Calculations on Sr4PbS5 [I4/m] with HSE06 yield a heat of formation of -1.96 eV per atom. With PBEsol, we obtain for a neutral Y-site vacancy (V_Y) (next to 2 N and 4 O) in Y3NO3 [R-3m] (supercell size: 28 atoms, reference: pure elements) a defect formation enthalpy ΔHf of 9.80 eV. Calculations on the (11-20) surface of BeHfSi [P63/mmc] (3.7 Å film) with GAM yield a surface energy σ of 2.92 J/m^2. With LDA, we obtain for the (001) surface of LiCaAs [Pnma] (3.9 Å film) an ionization energy of 3.05 eV. Calculations on a sheet of Ga2SeS [R3m] (3 monolayers) with LDA yield a computed band gap of 1.34 eV. Calculations on a neutral Co-site vacancy (V_Co) in TiCoAl4 [Amm2] (supercell size: 36 atoms) with r²SCAN yield an average outward displacement of the defect's nearest neighbors of 0.025 angstrom and a greatest distance moved by any host atom of 0.103 angstrom. With r2SCAN+rVV10, we obtain for Pt substituting for Ge (Pt_Ge) in MnCo2Ge [Fm-3m] (substituted fraction x = 1/8) an energy of substitution of 1.22 eV. Calculations on neutral antisite Ti on the Pd sublattice (Ti_Pd) in Ti2PdN [R-3m] (supercell size: 28 atoms) with HSE06 (remark: doubtful: the average over energy may be far from the value at the Fermi level itself, and can even change the other way) yield a N(E) within ~0.4 eV of EF of 0.466 states/eV per atom. Calculations on Cd substituting for Al (next to 8 Al and 4 Ti) in TiTaAl4 [I-4m2] (1 in 16) with r²SCAN yield a N(E) within ~0.4 eV of EF of 0.461 states/eV per atom. With PBEsol, we obtain for VCo3Ga2 [P4/mmm] a N(E) within ~0.2 eV of EF of 0.731 states/eV per atom. Calculations on a (100) film of Ba2TiSe4 (approximately 7 Å thick, indexed in the unit cell of the ordered structure) with HSE06 (remark: doubtful: this k-mesh is coarse for a metal) yield an ionization energy of 4.47 eV. With LDA, we obtain for a sheet of Sb4Se3Te3 (remark: doubtful) an ionization energy of 5.39 eV. Calculations on a (100)-oriented CaMgIn surface [P4/nmm] (17.8 Å thick film) with PBEsol (remark: doubtful) yield a N(E) within ~0.2 eV of EF of 0.531 states/eV per atom. Calculations on O substituting for F (O_F) in CsScHgF6 [P312] (5.56% O-doped) with HSE06 yield a computed maximum gap around the Fermi energy of 3.196 eV, a computed E_gap (HOMO-LUMO) of 3.196 eV, a net spin magnetisation per cell of 1 μB and a largest local spin magnetic moment μ_spin of 0.891 μB. With PBEsol+D3, we obtain for rutile-type silica a computed maximum gap around the Fermi energy of 5.443 eV and a computed E_gap (HOMO-LUMO) of 5.443 eV. Experimentally, it has an optical gap of 8.75 eV (single crystal, 290 K, optical absorption threshold). Calculations on La6MoO12 [R-3] with RS-DDH yield a computed maximum gap around the Fermi energy of 4.434 eV and a computed E_gap (HOMO-LUMO) of 4.434 eV. With r2SCAN-L, we obtain for Cu substituting for Fe in FeRhNi2 [P4/mmm] (25% Cu) a N(E) within ~0.4 eV of EF of 1.006 states/eV per atom, a spin polarisation in the vicinity of the Fermi level of -20.63 %, a net spin magnetisation per cell of 16.27 μB and a largest local spin magnetic moment μ_spin of 2.912 μB. With HSE12, we obtain for a (010)-oriented Cu2ZnSiO4 surface [C2/m] (4.2 Å thick film) an ionization energy of 5.79 eV. Calculations on Sn2SiGeO6 [C2/m] with rev-vdW-DF2 yield an average distance from Ge to its 6 nearest neighbors of 1.935 angstrom and an average distance from Si to its 6 nearest neighbors of 1.846 angstrom. Calculations on neutral interstitial B (B_i) in PtAgBi2O6 [R3] (supercell size: 30 atoms) with MGGAC yield a N(E) within ~0.4 eV of EF of 0.008 states/eV per atom. Calculations on Ba2GeO2Te2 [P21/m] with mTASK (remark: doubtful) yield a directional harmonic mean hole mass ⟨1/mh*⟩⁻¹ of 0.928 m₀. Calculations on a neutral Mg vacancy in MgScCo4B4 [P4/mmm] (40-atom cell) with r²SCAN yield a N(E) within ~0.4 eV of EF of 0.370 states/eV per atom. With PET-OMat-S+D3(BJ) (machine-learned potential), we obtain for Al2Se3 (aluminum selenide) [Cmc21] a V/N of 22.7 A^3/atom. Experiment gives Al2Se3 (Cc) a volume of 24.63 Å³/atom (diffraction). Calculations on a (10-10)-oriented LaScNi2Ga2 surface [P-3m1] (7.4 Å thick film) with HSE06 (remark: doubtful: the cells may differ in a second way, such as a distortion that only some of them made, so their differences needn't come from the stated change) yield a N(E) within ~0.2 eV of EF of 0.481 states/eV per atom.